First-principles data

DFT (PBEsol) run on alpha-Sn (Fd-3m) finished: density of electronic states g(E) within roughly 0.2 eV on either side of the Fermi level = 0.070 states/eV per atom, modulus of rigidity (Hill average) = 21.72 GPa, E_VRH = 55.56 GPa, elastic constant C11 = 62.20 GPa, elastic constant C12 = 31.77 GPa, elastic constant C44 = 27.57 GPa; vs experiment: C11 69 GPa (inelastic neutron scattering), C12 29 GPa (diamond), C44 36 GPa (gray tin (α), single crystal); Sn (body-centred tetragonal, I41/amd): Young's modulus 55 GPa; Sn (β-Sn (white), I41/amd): shear modulus 19.9 GPa
DFT (PBE) run on CeAsO (P4/nmm) (remark: doubtful) finished: density of electronic states g(E) within roughly 0.2 eV on either side of the Fermi level = 1.731 states/eV per atom
DFT (PBEsol) run on intermetallic LiZnAuSn (F-43m) finished: density of electronic states g(E) within roughly 0.2 eV on either side of the Fermi level = 0.237 states/eV per atom, mean Fermi velocity ⟨v_F⟩ = 10.63 10⁵ m/s
DFT (PBEsol) run on MoPd₂NiGe₂ (molybdenum palladium nickel germanide) (P-4m2), -2.4% (100) biaxial strain (remark: doubtful: the cells may differ in a second way, such as a distortion that only some of them made, so their differences needn't come from the stated change) finished: density of electronic states g(E) within roughly 0.2 eV on either side of the Fermi level = 1.014 states/eV per atom, E_strain = 5.458 meV per atom